Computed values

formula, space group, case, method, remark, result, experiment
orthorhombic TlHg2CsTe4, I222, -, DFT-PBEsol, -, hole effective mass (harmonic mean over directions) 0.595 m_0; G_VRH 6.26 GPa; Young's modulus (Voigt–Reuss–Hill average) 16.22 GPa; polycrystalline Poisson's ratio ν (Hill average) 0.296; polycrystalline longitudinal sound velocity 1.804 km/s, -
orthorhombic RhTa5, Cmmm, +1% uniaxial strain along [100], DFT-PBEsol, -, volume 16.9 Å^3/atom, -
cubic CdPd7, Fm-3m, -, PET-MAD-S 1.6 (machine-learned potential), -, bulk modulus B0 159 GPa, -
monoclinic NiGe2, C2/m, -, DFT-PBEsol, -, theoretical electronic band gap 0.00 eV, -
Rb3TaTe4, I-43m, -, DFT (r2SCAN), -, hole effective mass (harmonic mean over directions) 0.873 m_0, -
triclinic Os2Sb2TeS, P-1, -1.2% uniaxial strain along [010], OFR2, -, theoretical electronic band gap 0.69 eV, -
orthorhombic ZnSiSb2, Pna21, -, DFT-PBEsol, -, volume 27.1 Å^3/atom, -
orthorhombic InGa2As3, Cmc21, -, DFT (r2SCAN), -, electron band mass 0.04 m_0, -
monoclinic Zn2Ag4SiGeSe4Te4, C2, -, DFT (r2SCAN), -, formation enthalpy -0.32 eV per atom, -
La2AlSi2, Immm, -, DFT (r2SCAN), -, bulk modulus B0 73 GPa, -
Cd2HgSeTe2, Imm2, on the lattice of Pb2HgSeTe2, hybrid DFT (HSE06), "doubtful: a control may not isolate what it is meant to, or may not be quite as described", average DOS within approximately ±0.2 eV of the Fermi level 0.306 states/eV per atom, -
LaCoZn3, Pm-3m, -, DFT-PBEsol, -, average DOS within approximately ±0.2 eV of the Fermi level 0.776 states/eV per atom; spin polarization P close to the Fermi level 1.50 %; largest atomic spin magnetic moment 0.080 μ_B, -
orthorhombic Ni14PtFe, Amm2, -, DFT-PBEsol, -, theoretical electronic band gap 0.00 eV, -
rhombohedral Pb7S6Se, R-3, -, B3PW91, -, theoretical direct band gap 1.393 eV, -
fergusonite-type TaEuO4, -, -, mBEEF, -, largest atomic spin magnetic moment 6.055 μ_B, -
tetragonal Cu2SrSiS4, I-42m, -, hybrid DFT (HSE06), -, theoretical electronic band gap 2.54 eV, "Cu2SrSiS4 (P3121): band gap 3.04 eV (powder, 295 K, diffuse reflectance)"
trigonal AlGaCu2O4, P-3m1, -, rSCAN, -, theoretical direct band gap 2.594 eV, -
VMoPt8, P4/m, -, r²SCAN+rVV10, -, volume 14.8 Å^3/atom, -
BaScTi2O6, P4/mmm, -, rSCAN, doubtful: it includes the strain energy of another functional's geometry, formation enthalpy -3.26 eV per atom, -
Fr4NaAg3S4, C2/m, at 1 GPa, DFT (r2SCAN), -, first-shell Fr bond distance (max.) 4.072 Å; volumetric strain -5.504 %, -
HfTi7O16, P1, -, LAK, -, theoretical direct band gap 2.972 eV, -
CaO2, Pna21, -, DFT (r2SCAN), -, volume 12.5 Å^3/atom, -
orthorhombic SnCl2, Pnma, on the lattice of SnBr2, HSE12s, -, theoretical direct band gap 3.667 eV, "unstrained SnCl2 (Pnma): band gap 3.9 eV (300 K, diffuse reflectance)"
orthorhombic VGeO4, Pmmm, -, hybrid DFT (HSE06), doubtful, theoretical electronic band gap 0.89 eV, -
orthorhombic HfZnO3, Pnma, -, DFT-PBEsol, -, formation enthalpy -2.69 eV per atom, -
orthorhombic Al2PtCo2Ti, Amm2, on the lattice of TiCo2NiAl2, DFT (LDA), -, average DOS within approximately ±0.2 eV of the Fermi level 0.786 states/eV per atom; largest atomic spin magnetic moment 0.003 μ_B, -
Co3Al2, P4/mmm, -, DFT-PBEsol, -, volume 11.1 Å^3/atom, -
orthorhombic SnInCu2, Pmmn, started as Pmmn, rVV10, -, average DOS within approximately ±0.2 eV of the Fermi level 0.349 states/eV per atom, -
hexagonal diamond Si, P63/mmc, +0.75% shear strain between [11-20] and [0001], DFT-PBEsol, doubtful: the gap is so narrow that the bands may be inverted, hole effective mass (harmonic mean over directions) 0.262 m_0, "unstrained Si (Fd-3m): hole mass 0.52 m_e (density-of-states, heavy and light bands, split-off band excluded)"
tetragonal AgPd2Cr, P4/mmm, at 16 GPa, OFR2, -, theoretical electronic band gap 0.00 eV, -
trigonal VW3S6Se2, P3m1, at 2 GPa, r²SCAN+D3(BJ)-ATM, -, total magnetic moment per atom 0.08 Bohr magnetons per atom, -
orthorhombic Hf2BAs, Cmcm, -, PET-OMAD-S (machine-learned potential), -, G_VRH 82.01 GPa; Young's modulus (Voigt–Reuss–Hill average) 203.8 GPa; polycrystalline Poisson's ratio ν (Hill average) 0.243; polycrystalline longitudinal sound velocity 4.547 km/s; polycrystalline transverse sound velocity 2.650 km/s; Debye temperature from elastic constants 349.2 K, -